Q: What does r²SCAN give for MnSiN2 (space group Pna21, orthorhombic) (+1% biaxial (010) strain at constant perpendicular cell length)?
A: The total magnetic moment per atom is 0.00 Bohr magnetons per atom.

Q: What does GGA-PBEsol give for Sb10Te3 (space group R-3m, rhombohedral) (+3% biaxial (0001) strain at constant perpendicular cell length)?
A: The mean density of states in a window of roughly ±0.4 eV centred on EF is 0.195 states/eV per atom, the E(ε) − E(0) is 18.89 meV/atom and the avg. in-plane stress (+ = tension) is 3.147 GPa.

Q: What does PET-OMat-S+D3(BJ) (machine-learned potential) give for In2AlGaP3As (space group Amm2, orthorhombic)?
A: The heat of formation is -0.29 eV per atom.

Q: What does SevenNet-l3i5 (machine-learned potential) give for Pb2ZrHfO6 (space group I4mm, tetragonal) (remark: without LO-TO splitting)?
A: The highest phonon wavenumber at q = 0 (without LO–TO splitting) is 780 cm-1.

Task: estimate the HSE06@PBE result for BaHf2O5 (space group C2/m) (+2.25% uniaxial strain along [010], other dimensions held).
Answer: calculated band gap Eg 5.04 eV

Task: estimate the HSE06@PBE result for cotunnite HfO2 (space group Pnma, orthorhombic) (+2% biaxial (010) strain at constant perpendicular cell length).
Answer: calculated band gap Eg 4.99 eV
In experiments on unstrained HfO2 (amorphous), the band gap is 5.7 eV (electron energy loss spectroscopy).

Q: What does rigid-ion Morse (force field) give for GeSi2O6 (space group C2, monoclinic) (biaxial ε∥ = -1.6%, (001) plane)?
A: The atomic volume is 13.3 Å3/atom.

Q: What does GGA-PBEsol give for CoNi2Fe2 (space group R3m, rhombohedral)?
A: The atomic volume is 10.7 Å3/atom.

Task: estimate the SCAN result for SnSi6Ge7 (space group R3, rhombohedral) (biaxial ε∥ = +0.8%, (0001) plane).
Answer: calculated band gap Eg 0.73 eV

Q: What does optB88-vdW give for a sheet of Mo2SeTe3 (+0.5% uniaxial strain in its plane, at right angles to a shortest lattice vector)?
A: The calculated min. direct gap is 1.233 eV.

Q: What does GGA-PBE give for CdMnTe2 (space group Cm, monoclinic) (uniaxially strained by +3% along [100], zero transverse strain)?
A: The largest single-site spin moment (m_max) is 4.690 Bohr magnetons, the E(ε) − E(0) is 5.483 meV/atom and the axial stress under uniaxial loading (tensile positive) is 1.690 GPa.

Q: What does SevenNet-l3i5 (machine-learned potential) give for PdNiCo2Sn4 (space group P-3m1, trigonal)?
A: The bulk elastic modulus is 117 GPa.

Q: What does GGA-PBEsol give for Ti3AlC2 (space group P63/mmc, hexagonal) (uniaxially strained by +3% along [0001])?
A: The average Poisson strain is -0.431 %.

Task: estimate the GGA-PBEsol result for ordered Sc0.75Ga0.25N (space group R-3m, rhombohedral) (biaxial ε∥ = -1.2%, (0001) plane).
Answer: lattice strain Δd/d0 of the (0001) planes 0.570 %

Q: What does GFN1-xTB (tight binding) give for SnSi11 (space group Cm)?
A: The calculated band gap Eg is 0.26 eV.

Task: estimate the GGA-PBEsol result for FeCo2Ni3 (space group C2/m) (at 5 GPa).
Answer: distance from Ni to its farthest first-shell neighbor 2.472 Å and ΔV/V0 -2.064 %

Q: What does HSE give for NiAs-type MnSe (biaxial ε∥ = +3%, (0001) plane)?
A: The calculated band gap Eg is 2.10 eV.
In the lab, unstrained MnSe (NaCl type, Fm-3m) shows a band gap of 2.5 eV.

Task: estimate the HSE06@PBE result for SrCl2 (space group P42/mnm, tetragonal) (in the CaCl2 lattice).
Answer: calculated min. direct gap 7.066 eV
Experimentally, unstrained SrCl2 (Fm-3m) has a band gap of 7.5 eV (Cl K and L2).

Q: What does GGA-PBE give for HfZr2TiO8 (space group Cmmm, orthorhombic) (biaxial ε∥ = -2%, (001) plane) (remark: without LO-TO splitting)?
A: The highest phonon wavenumber at q = 0 (without LO–TO splitting) is 801 cm-1.

Q: What does r2SCAN+D3(BJ)-ATM give for HfTi2VO8 (space group Pm) (+0.8% uniaxial strain along [100])?
A: The total magnetic moment per atom is 0.08 Bohr magnetons per atom.

Task: estimate the GGA-PBE result for Mg7Zr (space group Fm-3m, cubic).
Answer: heat of formation 0.05 eV per atom

Task: estimate the PET-OMat-S (machine-learned potential) result for SrCdP (space group P-6m2, hexagonal).
Answer: frequency of the lowest Γ-point optical mode (negative values denote imaginary frequencies) 49.29 cm-1

Q: What does GGA-PBE give for ordered Cd0.5Zn0.5Te (space group P3m1, trigonal) (biaxial ε∥ = -1%, (0001) plane)?
A: The frequency of the lowest Γ-point optical mode (negative values denote imaginary frequencies) is 33.44 cm-1.

Task: estimate the GGA-PBE result for Zr3W3Zn4 (space group Amm2, orthorhombic).
Answer: density 10.51 g/cm3, nearest-neighbor distance averaged over all atoms 2.539 Å, a-axis lattice constant 3.562 Å, cell length b 9.809 Å, c lattice constant 9.834 Å and average of the 6 shortest interatomic distances from the Zr site 2.747 Å